DFT results

With r2SCAN, we obtain for the (001) surface of Si2C (Fd-3m) (10.1 Å film) a surface energy of 0.57 J m⁻².
Calculations on RuFe2Ni (P4/mmm) with PBE (remark: without LO-TO splitting) yield a top zone-centre optical mode of 240 cm^-1.
Calculations on a substitutional iodine impurity at the selenium site (I_{Se}) in trigonal Ga3InSeS3 (P3m1) (1 of 4 replaced) with LDA (remark: doubtful) yield a M_tot per cell of 0.000 Bohr magnetons and a maximum local spin moment of 0.000 Bohr magnetons.
Calculations on a 2D sheet of InSb3Te6 with PBEsol (remark: doubtful) yield an electron affinity of 4.64 eV.
When BaTiO3 (perovskite) is measured, the band gap is 3.2 eV (approximate, undoped). Calculations on a neutral O vacancy (next to 1 Ti) in BaTiO3 (Amm2) (30-atom cell) with PBE (remark: doubtful: the moment doesn't fit the electron count, so bands are partly filled on this k-mesh) yield a calculated largest energy gap near the Fermi level of 2.101 eV and a calculated occupied-unoccupied gap of 0.000 eV.
With RPBE+D3(BJ), we obtain for a sheet of ZnCl2 (R-3m) (2 layers) an electron affinity of 3.26 eV.
Calculations on a substitutional tantalum impurity at the niobium site (Ta_{Nb}) (4-fold site) in tetragonal Ga2Nb3 (P4/mbm) (1 of 18 replaced) with PBE yield a near-Fermi-level density of states (DOS, window half-width ≈ 0.4 eV) of 0.425 states/eV per atom.
Calculations on Sb substituting for Te (next to 3 Ta) in TaWTe4 (P-6m2) (25% Sb) with rev-vdW-DF2 (remark: doubtful: the average over energy may be far from the value at the Fermi level itself, and can even change the other way) yield a near-Fermi-level density of states (DOS, window half-width ≈ 0.4 eV) of 0.449 states/eV per atom.
Calculations on rhombohedral AlInAsSb (R3m) with PBEsol (remark: doubtful) yield a near-Fermi-level density of states (DOS, window half-width ≈ 0.2 eV) of 0.035 states/eV per atom.
With RPBE, we obtain for a (100) surface slab of VO2 (ca. 9 Å thick) a near-Fermi-level density of states (DOS, window half-width ≈ 0.2 eV) of 0.398 states/eV per atom, a spin polarisation near the Fermi level of 99.18 % and a maximum local spin moment of 1.357 Bohr magnetons.
Calculations on the (11-20) trigonal ordered Cd0.5Zn0.5Se surface (P3m1) (8.3 Å thick) with PBEsol yield an average distance from each atom to its closest neighbor of 2.453 angstrom, a film thickness (nucleus to nucleus) of 6.907 angstrom and a shortest interatomic contact of 2.373 angstrom.
As measured, S (Fddd) has a band gap of 2.5 eV. With B3LYP, we obtain for trigonal S (P3121) a calculated energy band gap of 3.29 eV.
With PBEsol, we obtain for the (11-20) rhombohedral InAgGe2O6 surface (R-3) (7.8 Å thick) a surface energy of 0.55 J m⁻².
Calculations on the (0 1 0) monoclinic SnCuAg2 surface (P21/m) (6.8 Å thick) with PBEsol yield an average distance from each atom to its closest neighbor of 2.732 angstrom, a film thickness (nucleus to nucleus) of 4.922 angstrom and a shortest interatomic contact of 2.633 angstrom.
As measured, bulk CuSrO2 (Cmcm) has a band gap of 1.42 eV (single crystal, 300 K, polarized absorption). Calculations on the (0 0 1) orthorhombic CuSrO2 surface (8.0 Å thick) with PBE yield a calculated minimum direct band gap of 0.599 eV.
Calculations on the (11-20) trigonal Bi2Mg2Sr surface (P-3m1) (9.6 Å thick) with PBEsol yield a calculated energy band gap of 0.68 eV.
Calculations on a neutral aluminum vacancy (V_{Al}) in trigonal AlIn2P3 (P3m1) (24 atoms per supercell, pure elements as reference) with vdW-DF-C09 (remark: doubtful) yield an energy of formation of 4.48 eV.
Calculations on the (1 1 0) tetragonal GaLi2PTe surface (P4/mmm) (7.7 Å thick) with PET-OMAD-S (machine-learned potential) yield a surface energy of 0.36 J m⁻².
With LDA, we obtain for orthorhombic GaB5As6 (Pmm2) a calculated occupied-unoccupied gap of 0.149 eV.
Calculations on a (010) film of K2Au2GeSe4 (about 10 Å thick (on the ordered crystal's own axes)) with HSE06@PBE yield a calculated minimum direct band gap of 2.308 eV.
With PBEsol, we obtain for hexagonal Al2CO (P-6m2) a cell volume per atom of 10.5 Å^3/atom.
Calculations on tetragonal GaAl3Eu (I4mm) with PBE yield a mass density of 4.872 g/cm³, an average distance from each atom to its closest neighbor of 2.712 angstrom, a lattice constant a of 4.316 angstrom, a lattice constant c of 11.08 angstrom, an average nearest-neighbor distance around Ga (CN = 4) of 2.598 angstrom and an average nearest-neighbor distance around Al (CN = 4) of 2.629 angstrom.
Experimentally, bulk Zr0.5Ti0.5O2 (alloy, Pbcn) has a band gap of 3.65 eV (diffuse reflectance at room temperature). Calculations on the (1 0 0) tetragonal ordered Zr0.5Ti0.5O2 surface (I-4m2) (7.8 Å thick) with PBE yield a calculated minimum direct band gap of 3.217 eV.
In the lab, HfSiO4 (amorphous) shows a band gap of 6.0 eV. With PBE0, we obtain for HfSiO4 (C2) a calculated energy band gap of 6.96 eV.
Calculations on a sheet of Si3As2P with WC yield an electron affinity of 3.85 eV.
With GFN1-xTB (tight binding), we obtain for TiPtSe4 (P-3m1) (remark: doubtful: it relaxed to a cell whose proportions differ from the given one's by over 8%) a near-Fermi-level density of states (DOS, window half-width ≈ 0.4 eV) of 0.921 states/eV per atom, an elastic constant C11 of 72.47 GPa, an elastic constant C12 of 77.78 GPa, an elastic constant C13 of 49.16 GPa, an elastic constant C33 of 116.8 GPa and an elastic constant C44 of -92.10 GPa.
Calculations on a substitutional antimony impurity at the magnesium site (Sb_{Mg}) (site 2 of 2) in trigonal Zn2MgO3 (P3m1) (1 of 6 replaced) with PET-OMat-S (machine-learned potential) yield an energy of substitution of 5.49 eV.
In the lab, AlN (P63mc) shows an ionisation energy of 9.5 eV (air-exposed epitaxial film, unchanged after sputter and anneal, synchrotron ARUPS). With r2SCAN, we obtain for the (10-10) AlN surface (10.8 Å thick) an ionisation energy of 5.86 eV.
With PBE+D3(BJ), we obtain for a substitutional cadmium impurity at the aluminum site (Cd_{Al}) (site 2 of 3) in trigonal ordered Ga0.625Al0.375Se (P3m1) (1 of 12 replaced) (remark: doubtful: the moment doesn't fit the electron count, so bands are partly filled on this k-mesh) a M_tot per cell of 0.556 Bohr magnetons and a maximum local spin moment of 0.030 Bohr magnetons.
Calculations on rhombohedral GaAlSc2O6 (R3) with r2SCAN (remark: doubtful: it includes the strain energy of another functional's geometry) yield a ΔEf of -3.25 eV atom⁻¹.
When bulk CdTe (F-43m) is measured, the band gap is 1.45 eV (298 K). Calculations on the (110) surface of zinc-blende CdTe (F-43m) (13.8 Å film) with r2SCAN yield a calculated energy band gap of 1.73 eV.
With PBEsol, we obtain for a substitutional antimony impurity at the mercury site (Sb_{Hg}) (next to 1 S and 3 Se) in trigonal ordered HgS0.5Se0.5 (P3m1) (1 of 16 replaced) an energy of substitution of 1.14 eV.